Calculated properties

crystal & symmetry & method & magnetic moment [μ_B/atom] & experimental value \\
\hline
cerium silicide CeSi & Pnma & SCAN & 0.76 & saturation moment per atom = 0.875 μB (orthorhombic FeB-type, single crystal) \\